Formula & Symmetry & Case & Method & Remark & Result & expt. \\
\hline
AgAlS2 & P3m1 & [1-100], [0001] shear strain component = +3% & DD-RSH-CAM & - & theoretical electronic band gap 2.98 eV & unstrained AgAlS2 (chalcopyrite, I-42d): band gap 3.13 eV \\
Cl6Cs2NaSm & Fm-3m & at 2 GPa & PBEsol+SOC & - & total magnetic moment per atom 0.50 Bohr magnetons per atom & - \\
Br5ClTi2 & Amm2 & - & rVV10 & - & bulk modulus B 18 GPa & - \\
HfRuGe & Pnma & +0.5% biaxial strain in the (100) plane & r2SCAN+SOC & - & N(E) within ~0.4 eV of EF 0.342 states/eV per atom & - \\
MgPb4SSe4 & I4/m & at 3 GPa & PET-MAD-S 1.6 (machine-learned potential) & - & atomic volume 25.9 Å3/atom & - \\
Al2CuIr & Cmme & - & r2SCAN+D3(BJ) & - & atomic volume 13.1 Å3/atom & - \\
Hf4MgC2As & P-6m2 & -0.8% uniaxial strain along [0001] & PBEsol & - & N(E) within ~0.2 eV of EF 0.621 states/eV per atom; elastic strain energy 0.657 meV per atom; uniaxial normal stress (compression negative) -1.437 GPa & - \\
FeIn3 & P42/mnm & - & PET-OMat-S (machine-learned potential) & without LO-TO splitting & ω_max(Γ) 251 cm⁻¹ & - \\
NbPt & Pm-3m & - & HSEsol & - & theoretical electronic band gap 0.00 eV & NbPt (phase not stated): band gap 0 eV (a metal, no gap) \\
AlNiTi & P63/mmc & at the lattice parameters of TiPdAl & r²SCAN & - & N(E) within ~0.2 eV of EF 0.821 states/eV per atom; spin polarization around the Fermi energy -4.62 %; maximum spin magnetic moment on a single atom 0.277 μB & - \\
KPH & P1 & +3% uniaxial strain along [100] & HSE06 & - & theoretical electronic band gap 2.85 eV & - \\
Au2Li7 & P-31m & - & PBEsol & - & density ρ 4.982 g cm⁻³; mean nearest-neighbor separation 2.684 Å; cell parameter a 5.015 Å; unit cell dimension c 6.772 Å; average distance from the Li site to its 12 nearest neighbors 2.874 Å & - \\
Mn4N & Pm-3m & +3% biaxial strain in the (110) plane & PBEsol & doubtful: the run may have ended in a false, metastable or unconverged electronic or spin state & total magnetic moment per atom 0.26 Bohr magnetons per atom & unstrained Mn4N (Pm-3m): saturation moment per atom 0.2 μB \\
Co2Si4TiW & P2/m & - & PET-OMat-S (machine-learned potential) & - & atomic volume 13.2 Å3/atom & - \\
MoNb2S8Zr & Imm2 & - & rev-vdW-DF2 & - & N(E) within ~0.4 eV of EF 0.651 states/eV per atom & - \\
S3SnTh & P21/m & - & PBEsol & without LO-TO splitting & ω_max(Γ) 321 cm⁻¹ & - \\
MoCu & Pm-3m & - & LDA & doubtful: it includes the strain energy of another functional's geometry & total energy with respect to the Pmma structure 262.0 meV per atom & - \\
Cu3IrMg4 & P4/mmm & - & r²SCAN & - & E_f -0.15 eV atom⁻¹ & - \\
Al2MnNi3 & P-3m1 & - & PBEsol & - & total magnetic moment per atom 0.65 Bohr magnetons per atom & - \\
Cd3HgSe4 & Amm2 & - & WC & - & theoretical electronic band gap 0.00 eV & - \\
AlCMoNb & P-3m1 & - & r²SCAN & - & N(E) within ~0.2 eV of EF 0.369 states/eV per atom & - \\
NbAs & Cmcm & - & HSE06 & - & atomic volume 16.9 Å3/atom & NbAs (I41md): volume 17.39 Å³/atom (diffraction) \\
LaInS3 & Cmc21 & - & HSE06+D3(BJ) & doubtful: it includes the strain energy of another functional's geometry & E_f -1.57 eV atom⁻¹ & - \\
MnNa2Se4Sn & I-4 & -2.4% strain applied along the [001] axis & PET-OMat-S (machine-learned potential) & doubtful: it relaxed to a cell whose proportions differ from the given one's by over 8% & atomic volume 29.9 Å3/atom & - \\
AlIr2Zn & P4/mmm & - & MACE-MPA-0 (machine-learned potential) & - & total-energy difference E − E(ordered Fm-3m) 28.20 meV per atom & - \\
SiTaTi & P4/nmm & - & mBEEF & - & N(E) within ~0.2 eV of EF 0.494 states/eV per atom & - \\
Sc4Co2NiZn & R-3m & +1.5% uniaxial strain along [1-100] & PBEsol & - & atomic volume 15.6 Å3/atom & - \\
In5N2P2Sb & C2 & - & r²SCAN & - & density ρ 5.810 g cm⁻³; mean nearest-neighbor separation 2.328 Å; cell parameter a 12.39 Å; unit cell dimension b 5.677 Å; unit cell dimension c 8.826 Å; ∠(a, c) of the conventional cell 133.7 degrees & - \\
CoTi & Pm-3m & - & rev-vdW-DF2 & - & total magnetic moment per atom 0.33 Bohr magnetons per atom & - \\
InRu3Ta8 & P4/mmm & - & r²SCAN & - & bulk modulus B 202 GPa & - \\
Al2Se2Te & P1 & - & r²SCAN & - & atomic volume 27.8 Å3/atom & - \\
O3PtSr & P6322 & - & PBEsol & - & θD from elastic constants 325.2 K & - \\